Calculated properties

crystal, space group, system, functional, volume per atom [Å³/atom], experimental value
monoclinic Cu₂InO₄Sc, C2/m, -, DFT (PBEsol), 13.1, -
La2Si2O7, P21/m, +1.5% biaxial strain in the (001) plane, r2SCAN meta-GGA, 15.1, unstrained La2Si2O7 (P-1): volume 13.17 Å³/atom (diffraction)
rhombohedral GeSb₂SeTe₃, R3m, -1.2% uniaxial strain along [0001], DFT (PBEsol), 27.6, -
tetragonal BiCa₆Cl₆P, P4/mmm, -, DFT (PBE), 29.0, -
trigonal ordered In₀.₅Sc₀.₅As₂N₃, P3m1, -, MACE-MPA-0 (machine-learned potential), 15.7, -
hexagonal BaLu₂Ti, P6̄m2, -, PET-MAD-S 1.6 (machine-learned potential), 29.0, -
triclinic ordered Mg₂ZrSi₀.₅Ge₀.₅N₄, P1, -, DFT (PBEsol), 12.7, -
monoclinic CGeSn₂, Pm, at 12 GPa, PW91, 17.7, -
Ca2Cu, Pnma, +2.4% uniaxial strain along [100], PBE+D3(BJ), 30.1, -
B2 AuTi, Pm3̄m, -, EAM (force field), 18.1, volume 17.23 Å³/atom (diffraction)
B2 MgSc, Pm-3m, -2% uniaxial strain along [110], DFT (PBEsol), 22.5, -
Ag5MnAsO6, P-31c, -, PBE+U, 13.4, -